Compound; Symmetry; Case; Functional; Remark; Result; lab value
Cd2SnO4; Pbam; -; vdW-DF-cx; -; "lattice constant a 5.594 Å; unit-cell parameter b 9.914 Å; c-axis length 3.204 Å"; a = 5.546, b = 9.888, c = 3.193 Å (diffraction, on the paper's own axes)
OsCa3LiO6; R-3c; -; HSE06; -; volume per atom 12 Å3/atom; volume = 12.17 Å³/atom (290 K, diffraction)
cadmium silicon diphosphide chalcopyrite; -; -; PBE+D3; -; maximum phonon frequency at Γ with the non-analytical term correction 505 1/cm; -
FePS3; C2/m; -; r2SCAN; -; Fe spin magnetic moment ms 3.43 μB; ordered moment = 4.52 μB (monoclinic layered, single crystal, for Fe, 2 K, single-crystal neutron diffraction)
Ni2ZrAl; Fm-3m; -; r2SCAN+rVV10; -; lattice constant a 6.068 Å; a = 6.12 Å
dipotassium dimolybdate; P-1; -; revPBE; "it relaxed far from the starting structure; of the electrons alone, at long wavelengths"; "real part of the refractive index 1.69; optical birefringence 0.216"; -
δ-titanium mononitride; -; -; revPBE; the same as without the splitting, since it is a metal in revPBE; maximum phonon frequency at Γ with the non-analytical term correction 493 1/cm; -
gamma′-tetrairon mononitride; Pm-3m; -; vdW-DF2; -; magnetic moment 2.0 μB per atom; saturation moment per atom = 1.8 μB (approximate, magnetometer)
cerium tetraboride; P4/mbm; -; BEEF-vdW; -; magnetic moment 0.1 μB per atom; -
ilmenite NiTiO3; R-3; -; r2SCAN; with HSE06's ε∞; maximum phonon frequency at Γ with the non-analytical term correction 799 1/cm; -
tetragonal WSi2; I4/mmm; on the r2SCAN structure; RPA; -; formation enthalpy -0.3 eV/atom; formation enthalpy = -22.4 kcal/mol (298 K)
cadmium(II) chloride; R-3m; -; vdW-DF3-opt2; -; calculated electronic band gap 3.3 eV; band gap = 6.4 eV (single crystal, near-normal-incidence reflectance)
zircon-type terbium orthophosphate; -; -; LDA; of the electrons alone, at long wavelengths; "real part of the refractive index 1.84; optical birefringence 0.104"; refractive index = 1.866 (at 589 nm, along c)
KFeO2; Pbca; -; PBEsol; -; "lattice constant a 5.517 Å; unit-cell parameter b 11.076 Å; c-axis length 15.789 Å"; a = 5.6, b = 11.26, c = 15.941 Å (320 K, neutron powder diffraction, on the paper's own axes)
Ni2SiO4; Fd-3m; -; optB88-vdW; -; Ni spin magnetic moment ms 1.55 μB; Ni2SiO4 (Pnma): ordered moment = 2.03 μB (for Ni, 2 K, neutron powder diffraction)
B1 table salt; -; -; PET-OMAD, harmonic, on a structure that the potential relaxed and DFT didn't; -; transverse optical phonon frequency at the Γ point 167 1/cm; zone-centre TO phonon = 164 cm⁻¹ (approximate, single infrared absorption band)
ZnGdCsTe3; Cmcm; -; vdW-DF-cx; -; volume per atom 35 Å3/atom; volume = 35.98 Å³/atom (153 K, diffraction)
antifluorite lithia; -; -; B3LYP; -; formation enthalpy -2.1 eV/atom; formation enthalpy = -597.9 kJ/mol (cubic, 298.15 K)
double perovskite NbInCa2O6; -; -; r2SCAN0; -; volume per atom 12 Å3/atom; volume = 12.52 Å³/atom (diffraction)
lithium zinc phosphide; F-43m; on the r2SCAN structure; PBE0; -; calculated min. direct gap 3.22 eV; -
zircon erbium vanadate; -; -; HSE06; -; "G_iso 57.2 GPa; tensile modulus (isotropic) 152 GPa; isotropic Poisson's ratio 0.326; elastic constant C11 261 GPa; elastic constant C12 51.1 GPa; elastic constant C13 92.2 GPa"; C11 = 256.6 GPa (Brillouin scattering), C12 = 53 GPa (Brillouin scattering), C13 = 79 GPa (Brillouin scattering)
LiNbO3-type lithium metatantalate; -; -; PBEsol; -; volume per atom 11 Å3/atom; volume = 10.57 Å³/atom (293 K, diffraction)
melilite-type distrontium magnesium disilicate; -; -; SCAN; -; volume per atom 14 Å3/atom; volume = 13.81 Å³/atom (293 K, diffraction)
rock-salt PbTe; Fm-3m; -; BEEF-vdW; -; "elastic constant C33 96.9 GPa; elastic constant C44 13.4 GPa; elastic constant C66 13.4 GPa"; C44 = 13 GPa (302 K, ultrasonic pulse-echo)
C15 Laves phase Ir2Ce; -; -; revPBE+D3; -; magnetic moment 0.0 μB per atom; -
1T-titanium(IV) sulfide; P-3m1; -; revPBE; it relaxed far from the starting structure; formation enthalpy -1.3 eV/atom; formation enthalpy = -407 kJ/mol, or -1.406 eV/atom (powder, thermochemical tables of Kubaschewski et al.)
SeCl4; C2/c; -; PET-OMat (a learned potential that was trained on PBE), at its own relaxed structure and not DFT's; -; volume per atom 35 Å3/atom; volume = 27.18 Å³/atom (diffraction)
barium zinc oxysulfide; Cmcm; on the r2SCAN structure; CAM-B3LYP; -; calculated electronic band gap 6.4 eV; optical gap = 3.9 eV (give or take 0.3, at an unstated temperature, by diffuse-reflectance spectroscopy)
Zn2CaN2; P-3m1; -; PBE+D3; -; formation enthalpy -0.5 eV/atom; -
MgGa2S4; C2/c; -; PBEsol; -; "lattice constant a 12.765 Å; unit-cell parameter b 22.573 Å; c-axis length 6.375 Å; crystallographic angle β 108.58 deg"; -
alpha-trimagnesium diantimonide; -; -; r2SCAN, corrected for spin-orbit coupling; -; calculated electronic band gap 0.5 eV; band gap = 0.82 eV (hexagonal)
MnNa2Ge2Se6; I4/mcm; -; revPBE+D3; D3 may have made this false; volume per atom 24 Å3/atom; volume = 26.19 Å³/atom (153 K, diffraction)